We ran DFT-PBE on tetragonal PbPd<sub>2</sub>La<sub>2</sub> [P4/mbm] and found that its volume is 25.7 Å³/atom. Experiment gives it a volume of 24.87 Å³/atom (diffraction).

We ran DFT-r2SCAN on cubic rubidium hexafluorobismuthate [Fm-3m] and found that its volume is 27.5 Å³/atom. Measurements on RbBiF6 (R-3) find a volume of 16.93 Å³/atom (diffraction).

When RbF3 [R-3m] is calculated with DFT-HSE06, the volume is 24.9 Å³/atom.

We ran DFT-r2SCAN on γ-manganese(III) oxide hydroxide and found that its volume is 8.4 Å³/atom. In experiments on MnO(OH) (P21/c), the volume is 8.45 Å³/atom (diffraction).

We ran DFT-r2SCAN on NaLiO [R-3] and found that its volume is 11.1 Å³/atom.

When tetragonal Zn<sub>3</sub>Rh<sub>4</sub>Mg [P4/mmm] is calculated with DFT-r2SCAN, the volume is 13.6 Å³/atom.

When orthorhombic monopotassium sulfate [P2<sub>1</sub>2<sub>1</sub>2<sub>1</sub>] is calculated with r²SCAN+rVV10, the volume is 13.1 Å³/atom. Experiment gives KHSO4 (Pbca) a volume of 13.95 Å³/atom (diffraction).

When Sr2FeIrO6 [C2/m] is calculated with DFT-r2SCAN, the volume is 12.5 Å³/atom.

When hexagonal Mn<sub>6</sub>ScGe<sub>6</sub> [P6/mmm] is calculated with DFT-r2SCAN, the volume is 14.2 Å³/atom. Measurements on it find a volume of 14.33 Å³/atom (diffraction).

We ran r²SCAN+rVV10 on MnC₃Se [P3̄m1, #164] and found that its volume is 15.7 Å³/atom.

We ran DFT-r2SCAN on monoclinic HgNa<sub>2</sub>S<sub>2</sub> [C2/m] and found that its volume is 25.2 Å³/atom.

We ran optB86b-vdW on trigonal Bi<sub>2</sub>BaSb [P-3m1] and found that its volume is 32.4 Å³/atom.

We ran DFT-r2SCAN on SrCaBeZnSi2 [P21/m] (no spin) and found that its volume is 21.4 Å³/atom.

We ran r²SCAN+rVV10 on perovskite strontium hafnium sulfide [Pnma] and found that its volume is 23.0 Å³/atom.

We ran DFT-r2SCAN on rhombohedral Eu<sub>4</sub>CaN<sub>3</sub> [R-3m] and found that its volume is 22.1 Å³/atom.

When Li5CuS3 [Amm2] is calculated with DFT-HSE06, the volume is 13.9 Å³/atom.